Calculated properties

- AlTaO4 (space group P2/c), at 3 GPa: DFT-PBEsol volume 10 Å³/atom; vs experiment: AlTaO4 (C2/m) at ambient pressure: volume 11.73 Å³/atom (diffraction)
- Sc2GeHfO7 (space group Cm): DFT-r2SCAN shortest distance from Ge to its first shell of neighbours 1.722 Å, longest distance from Ge to its first shell of neighbours 1.796 Å
- GaN (space group P63/mmc): rev-vdW-DF2 density 4.397 g/cm³, mean distance to the nearest neighbour 1.849 Å, lattice constant a 3.203 Å, lattice constant c 7.117 Å, mean distance from the Ga site to its 3 nearest neighbours 1.849 Å; vs experiment: GaN (wurtzite, P63mc): density 6.15 g/cm³
- Ba2NbSnO6 (space group P4/mmm): DFT-PBEsol (remark: doubtful: it includes the strain energy of another functional's geometry) energy of formation -2.7 eV/atom
- antifluorite Li2Se (space group Fm-3m): DFT-r2SCAN calculated smallest direct gap 4.035 eV
- Ge2Sb2SeTe4 (space group Cm): DFT-PBE (remark: doubtful: it includes the strain energy of another functional's geometry) energy of formation -0.1 eV/atom
- zinc-blende ZnS (space group F-43m): DFT-r2SCAN volume 20 Å³/atom; vs experiment: volume 19.09 Å³/atom (diffraction)
- In4BP5 (space group Cm), +1% biaxial strain in the (001) plane: DFT-PBE (remark: doubtful: the gap is so narrow that the bands may be inverted) hole mass (harmonic mean over directions) 0.118 m_e
- MnFeCo3Ni3 (space group P4mm), +2% uniaxial strain along [110]: DFT-PBE density of states within about 0.2 eV of the Fermi level 1.081 states/eV per atom, spin polarisation near the Fermi level -9.22 %, largest spin moment on one atom 2.658 μB
- Ti3SiO8 (space group C2/m), +2% biaxial strain in the (001) plane: GW (G0W0 from PBE) calculated band gap 2.7 eV
- Si4Ge5C (space group R3m): DFT-PBEsol density 4.159 g/cm³, mean distance to the nearest neighbour 2.268 Å, lattice constant a 3.799 Å, lattice constant c 46.70 Å, mean distance from the Si site to its 4 nearest neighbours 2.358 Å
- BiO2 (space group P42/mnm), +3.6% uniaxial strain along [001]: DFT-r2SCAN mean transverse strain -1.401 %
- Na5Cl4Br (space group R-3m), +1.2% biaxial strain in the (0001) plane: DFT (LDA) mean electron mass 0.36 m_e
- TiNi austenite: PET-OMat-S (machine-learned potential) (remark: without LO-TO splitting) top optical phonon 203 cm-1
- antifluorite K2PtCl6: GW (G0W0 from PBE) calculated band gap 4.0 eV
- Al4PSbAs2 (space group I-4), +1.6% biaxial strain in the (110) plane: DFT-PBEsol calculated band gap 0.9 eV
- TaNbN2 (space group P-6m2), P-6m2 order with 25% unlike pairs: DFT-PBEsol density of states within about 0.4 eV of the Fermi level 0.095 states/eV per atom
- Pb2TiSnO6 (space group P4/mmm): DFT-PBE (remark: doubtful) mean electron mass 0.73 m_e
- CsTlSnF6 (space group P3m1): SevenNet-l3i5 (machine-learned potential) energy of formation -2.6 eV/atom
- LuTaO4 (space group I-4m2): DFT-PBE density 8.079 g/cm³, mean distance to the nearest neighbour 2.019 Å, lattice constant a 3.999 Å, lattice constant c 10.79 Å, mean distance from the Lu site to its 4 nearest neighbours 2.124 Å; vs experiment: LuTaO4 (phase not stated): density 9.75 g/cm³
- Al7Te10 (space group R32), +1% biaxial strain in the (10-10) plane: PET-OMat-S (machine-learned potential) energy relative to the unstrained cell 0.768 meV/atom, mean in-plane stress, positive in tension 0.336 GPa
- In3Ga3N2As4 (space group Pm): MACE-MPA-0 (machine-learned potential) volume 21 Å³/atom
- Sr2InMnO5 (space group Ima2): PBE+U lattice constant a 17.43 Å, lattice constant b 5.484 Å, lattice constant c 5.427 Å
- ScInGa2O6 (space group P-3m1): DFT-PBEsol static permittivity 18
- α-HScO2: DFT (LDA) calculated band gap 4.5 eV
- MgTiGeO5 (space group Amm2), +1.2% biaxial strain in the (010) plane: r2SCAN+rVV10 mean electron mass 1.08 m_e
- GeS2, atomically thin sheet, -1.5% uniaxial strain in its plane, at right angles to a shortest lattice vector: DFT-r2SCAN ionization energy 5.8 eV
- NaCuS (space group P4/nmm), +3% biaxial strain in the (001) plane: DFT-PBEsol (remark: without LO-TO splitting) top optical phonon 265 cm-1
- YAlO3 (space group R-3c): DFT-r2SCAN calculated smallest direct gap 5.769 eV
- In3AlSb4 (space group R3m), +1.5% biaxial strain in the (0001) plane: PET-OMat-S (machine-learned potential) energy relative to the unstrained cell 4.129 meV/atom, mean in-plane stress, positive in tension 1.245 GPa
- Pt2Cu3Al5 (space group P4/mmm), +1.5% biaxial strain in the (001) plane: PET-OMat-S (machine-learned potential) energy relative to the unstrained cell 2.521 meV/atom, mean in-plane stress, positive in tension 2.007 GPa
- AsSbSeTe2, atomically thin sheet: DFT-PBE mean distance to the nearest neighbour 2.877 Å, height between the outermost atoms 7.068 Å, lattice constant a 4.103 Å, mean distance from the As site to its 6 nearest neighbours 2.855 Å